Computed values

[DFT-r2SCAN] tetragonal Sc3Co2Pd [P4/mmm]: average volume per atom = 16.3 Å^3/atom
[DFT-r2SCAN] Nb2IrGa [Pmmm]: average volume per atom = 16.0 Å^3/atom
[r2SCAN+rVV10] monoclinic C13H14BrNO3 [C2]: average volume per atom = 9.6 Å^3/atom
[DFT-r2SCAN] Gd3AgSiS7 [P63]: average volume per atom = 21.1 Å^3/atom
[r2SCAN+rVV10] monoclinic NOBr (nitrosyl bromide) [P21/c]: average volume per atom = 20.0 Å^3/atom
[DFT-r2SCAN] rhombohedral KAsP2O8 [R-3]: average volume per atom = 13.0 Å^3/atom
[DFT-r2SCAN] monoclinic Bi2MgHfO6 [P21/c]: average volume per atom = 12.9 Å^3/atom
[DFT-r2SCAN] orthorhombic Rb2BeGeO4 [Fddd]: average volume per atom = 16.9 Å^3/atom
[DFT-r2SCAN] orthorhombic CuAg14Au [Amm2]: average volume per atom = 17.0 Å^3/atom
[DFT-r2SCAN] YZr2In [P4/mmm]: average volume per atom = 24.2 Å^3/atom
[DFT-r2SCAN] K2TlPuO6 [Fm-3m]: average volume per atom = 15.2 Å^3/atom
[DFT-r2SCAN] orthorhombic Sr3Cu8Zn3 [Immm]: average volume per atom = 18.7 Å^3/atom
[DFT-r2SCAN] monoclinic Au7Zn2Al [C2/c]: average volume per atom = 16.6 Å^3/atom
[DFT-r2SCAN] wadsleyite-type zinc silicate: average volume per atom = 9.9 Å^3/atom [measured: volume = 9.90 Å³/atom (diffraction)]
[DFT-r2SCAN] monoclinic TlCdO(PO4) [C2/c]: average volume per atom = 13.2 Å^3/atom
[DFT-r2SCAN] tetragonal FeRh4PdGa2 [P4/mmm]: average volume per atom = 13.8 Å^3/atom